Calculated properties

We ran DFT-PBEsol on HfNb3B8 (space group P6/mmm) and found that its formation energy is -0.87 eV per atom. When MgCdGe2O6 (space group R3) is calculated with DFT-PBEsol, the formation energy is -1.89 eV per atom. We ran LAK on Y3Mg2Tl (space group P-3m1) (remark: doubtful: it includes the strain energy of another functional's geometry) and found that its formation energy is -0.20 eV per atom. Experimentally, CsHF2 (I4/mcm) has a formation enthalpy of -904.2 kJ/mol (298 K). When alpha-CsHF2 is calculated with DFT-r2SCAN, the formation energy is -2.42 eV per atom. We ran DFT-PBE on MgHg2Te3 (space group I-4m2) and found that its formation energy is -0.41 eV per atom. When VPdSi (space group P4/nmm) is calculated with MACE-MPA-0 (machine-learned potential), the formation energy is -0.15 eV per atom. We ran DFT-PBEsol on Cu2AlInTe4 (space group I-4) and found that its formation energy is -0.26 eV per atom. We ran DFT (LDA) on ZrPtGe (space group F-43m) and found that its formation energy is -1.05 eV per atom. We ran PET-OMAD-S (machine-learned potential) on Heusler ZrPd2Al and found that its formation energy is -0.82 eV per atom. We ran DFT-PBEsol on Al4P3As (space group P-4m2) and found that its formation energy is -0.53 eV per atom. We ran PET-OMAD-S (machine-learned potential) on CdPbSnSe3 (space group P3m1) and found that its formation energy is -0.48 eV per atom. When In3STe2 (space group P-3m1) is calculated with DFT-PBE, the formation energy is -0.32 eV per atom. When YScInN3 (space group P3m1) is calculated with PET-OMAD-S (machine-learned potential), the formation energy is -1.24 eV per atom. When MgAl2GeN4 (space group I-4) is calculated with PET-OMAD-S (machine-learned potential), the formation energy is -1.05 eV per atom. We ran DFT-PBEsol on Ta3TiC4 (space group P4/mmm) and found that its formation energy is -0.77 eV per atom. When BaSr2Al3Ge3H3 (space group R3) is calculated with PET-OMAD-S (machine-learned potential), the formation energy is -0.55 eV per atom. We ran SevenNet-0 (machine-learned potential) on HfMoTi2N4 (space group P4mm) and found that its formation energy is -1.37 eV per atom. When HfVNbN3 (space group I4mm) is calculated with PBE+rVV10L (remark: doubtful: it includes the strain energy of another functional's geometry), the formation energy is -1.34 eV per atom. We ran SevenNet-l3i5 (machine-learned potential) on ZrRuN (space group P4/nmm) and found that its formation energy is 0.03 eV per atom. When K4Cl3F (space group Pm-3m) is calculated with DFT-PBEsol, the formation energy is -2.12 eV per atom. We ran DFT-PBE on Cd4SeS3 (space group P-43m) and found that its formation energy is -0.63 eV per atom. When NaZnN (space group F-43m) is calculated with DFT-r2SCAN, the formation energy is 0.11 eV per atom. We ran PET-OMat-S (machine-learned potential) on ZrVC2 (space group P4/mmm) and found that its formation energy is -0.50 eV per atom. We ran DFT-PBE on VWCS (space group R3m) and found that its formation energy is -0.38 eV per atom. We ran DFT-r2SCAN on Heusler LuPd2Sn and found that its formation energy is -0.90 eV per atom. When Ru2Ge3 (space group I4/mmm) is calculated with MACE-MPA-0 (machine-learned potential), the formation energy is -0.08 eV per atom. When Ni3O (space group P6322) is calculated with DFT-r2SCAN (remark: doubtful), the formation energy is -0.12 eV per atom. We ran DFT-r2SCAN on ordered Zr0.5Hf0.5C (space group P4/mmm) and found that its formation energy is -1.10 eV per atom. We ran DFT-PBEsol on ScPt2 (space group Fd-3m) and found that its formation energy is -0.95 eV per atom. Measurements on ScAg (Pm-3m) find a formation enthalpy of -52.5 kJ/mol. We ran DFT-PBEsol on B2 ScAg (space group Pm-3m) and found that its formation energy is -0.31 eV per atom. When LiAsF6 (space group R-3) is calculated with DFT-r2SCAN, the formation energy is -2.60 eV per atom. We ran DFT-r2SCAN on Ti2CGe MAX phase (space group P63/mmc) and found that its formation energy is -0.93 eV per atom.